CrTiC2 (space group #166), -3.6% axial strain along [0001] at fixed cross-section by PET-OMat-S (machine-learned potential) (remark: without LO-TO splitting) -> highest-frequency Γ mode without LO–TO splitting 720 cm⁻¹
SnMgAs2 (space group #156) by PET-OMAD-S (machine-learned potential) (remark: without LO-TO splitting) -> highest-frequency Γ mode without LO–TO splitting 324 cm⁻¹
Sn4Se3S (space group Pm-3m) by DFT-PBEsol (remark: without LO-TO splitting) -> highest-frequency Γ mode without LO–TO splitting 98 cm⁻¹
HgZn3S2Te2 (space group P3m1) by PET-OMAD-S (machine-learned potential) (remark: without LO-TO splitting) -> highest-frequency Γ mode without LO–TO splitting 303 cm⁻¹
BaSr2Hf3O9 (space group P4/mmm) by MACE-MPA-0+D3(BJ) (machine-learned potential) (remark: without LO-TO splitting) -> highest-frequency Γ mode without LO–TO splitting 823 cm⁻¹
AlGa2P2N (space group #156) by DFT-PBE (remark: without LO-TO splitting) -> highest-frequency Γ mode without LO–TO splitting 546 cm⁻¹
disodium oxide (space group #225), [111] axis strained uniaxially by +2.4% by DFT-PBE (remark: without LO-TO splitting) -> highest-frequency Γ mode without LO–TO splitting 273 cm⁻¹
rhenium trioxide (space group #182) by MACE-MPA-0 (machine-learned potential) (remark: without LO-TO splitting) -> highest-frequency Γ mode without LO–TO splitting 817 cm⁻¹
rock-salt lanthanum monoselenide (space group #225), P = 3 GPa by rev-vdW-DF2 (remark: without LO-TO splitting) -> highest-frequency Γ mode without LO–TO splitting 195 cm⁻¹
HgZnSTe (space group #25), +1.5% [100]/[001] shear strain by DFT (LDA) (remark: without LO-TO splitting) -> highest-frequency Γ mode without LO–TO splitting 257 cm⁻¹
bismuth niobate (space group #65) by vdW-DF-cx (remark: without LO-TO splitting) -> highest-frequency Γ mode without LO–TO splitting 735 cm⁻¹; vs expt.: BiNbO4 (Pnna): highest zone-centre phonon 894 cm⁻¹ (powder, Raman scattering at room temperature)
InGa3Sb4 (space group #156) by DFT-PBEsol (remark: without LO-TO splitting) -> highest-frequency Γ mode without LO–TO splitting 210 cm⁻¹
GaAl5P6 (space group Pmm2) by DFT-r2SCAN (remark: without LO-TO splitting) -> highest-frequency Γ mode without LO–TO splitting 464 cm⁻¹
IrCo3Si4 (space group R3) by GFN1-xTB (tight binding) (remark: without LO-TO splitting) -> highest-frequency Γ mode without LO–TO splitting 388 cm⁻¹
CdPbSSe (space group #123) by PET-OMat-S (machine-learned potential) (remark: without LO-TO splitting) -> highest-frequency Γ mode without LO–TO splitting 149 cm⁻¹
SnSiO4 (space group #216), lattice fixed to that of TiSiO4 by DFT-PBEsol (remark: without LO-TO splitting) -> highest-frequency Γ mode without LO–TO splitting 1220 cm⁻¹
Ga6BSb7 (space group #160) by PET-MAD-S 1.6 (machine-learned potential) (remark: without LO-TO splitting) -> highest-frequency Γ mode without LO–TO splitting 536 cm⁻¹
ZnSnCl6, sheet by CHGNet 0.3.0 (machine-learned potential) (remark: without LO-TO splitting) -> highest-frequency Γ mode without LO–TO splitting 272 cm⁻¹
AgInO (space group #123) by WC (remark: without LO-TO splitting) -> highest-frequency Γ mode without LO–TO splitting 337 cm⁻¹
SnHfZn2O6 (space group #146) by DFT-PBE (remark: without LO-TO splitting) -> highest-frequency Γ mode without LO–TO splitting 691 cm⁻¹
Ga4Na (space group #139), [001] axis strained uniaxially by +1% by DFT-PBEsol (remark: without LO-TO splitting) -> highest-frequency Γ mode without LO–TO splitting 242 cm⁻¹
rock-salt zirconium mononitride (space group #225) by DFT-PBEsol (remark: without LO-TO splitting) -> highest-frequency Γ mode without LO–TO splitting 501 cm⁻¹
GaScO3 (space group #155), biaxially strained by -2.4% in the (0001) plane by SevenNet-l3i5 (machine-learned potential) (remark: without LO-TO splitting) -> highest-frequency Γ mode without LO–TO splitting 659 cm⁻¹
Al2CS (space group #160), +1% axial strain along [1-100] at fixed cross-section by PET-OMAD-S (machine-learned potential) (remark: without LO-TO splitting) -> highest-frequency Γ mode without LO–TO splitting 723 cm⁻¹